Calculated properties

With MACE-MPA-0 (machine-learned potential), we obtain for zinc blende aluminium antimonide (remark: without LO-TO splitting) a highest optical phonon frequency at Γ of 275 1/cm. When it is measured, the highest zone-centre phonon is 319 cm⁻¹ (infrared reststrahlen reflectivity).
Calculations on LaOBiS2 in P4/nmm (+0.75% uniaxial strain along [110]) with PET-MAD-S 1.6+D3(BJ) (machine-learned potential) (remark: without LO-TO splitting) yield a highest optical phonon frequency at Γ of 496 1/cm.
Calculations on CsKNiF6 in F-43m (on the lattice of CsRbNiF6) with MACE-MPA-0 (machine-learned potential) (remark: without LO-TO splitting) yield a highest optical phonon frequency at Γ of 500 1/cm.
With MACE-MPA-0 (machine-learned potential), we obtain for thiospinel Co2FeS4 (remark: without LO-TO splitting) a highest optical phonon frequency at Γ of 370 1/cm.
With MACE-MPA-0 (machine-learned potential), we obtain for Ni2PtFe in C2/m (remark: without LO-TO splitting) a highest optical phonon frequency at Γ of 230 1/cm.
With PBE+D3(BJ), we obtain for trigonal Te in P3121 (-1% biaxial strain in the (0001) plane) (remark: without LO-TO splitting) a highest optical phonon frequency at Γ of 125 1/cm. In the lab, unstrained Te (trigonal, P3121) shows a highest zone-centre phonon of 140 cm⁻¹ (300 K, Raman scattering).
Calculations on LuBiO3 in P3m1 with MACE-MPA-0 (machine-learned potential) (remark: without LO-TO splitting) yield a highest optical phonon frequency at Γ of 455 1/cm.
Calculations on θ-Al2O3 in C2/m (-0.5% uniaxial strain along [010]) with rigid-ion Morse (force field) (remark: without LO-TO splitting) yield a highest optical phonon frequency at Γ of 935 1/cm. When unstrained Al2O3 (corundum, R-3c) is measured, the highest zone-centre phonon is 751 cm⁻¹ (ceramic, Raman backscattering).
With DFT-PBEsol, we obtain for hexagonal tungsten mononitride in P-6m2 (-1.5% biaxial strain in the (11-20) plane, other dimensions held) (remark: without LO-TO splitting) a highest optical phonon frequency at Γ of 527 1/cm.
With DFT-PBEsol, we obtain for WC-type molybdenum mononitride in P-6m2 (-1.5% biaxial strain in the (0001) plane) (remark: without LO-TO splitting) a highest optical phonon frequency at Γ of 532 1/cm.
With revPBE+D3, we obtain for Ga2TeSe in R3m (remark: without LO-TO splitting) a highest optical phonon frequency at Γ of 292 1/cm.
With DFT-PBEsol, we obtain for niningerite (magnesium sulphide) (remark: without LO-TO splitting) a highest optical phonon frequency at Γ of 245 1/cm. When it is measured, the highest zone-centre phonon is 240 cm⁻¹ (infrared spectroscopy).